KHgI3 (Pna21): calculated and measured properties

Volume. Calculations give 40.58 Å³/atom with r²SCAN+rVV10. Experiment gives 46.80 Å³/atom (diffraction).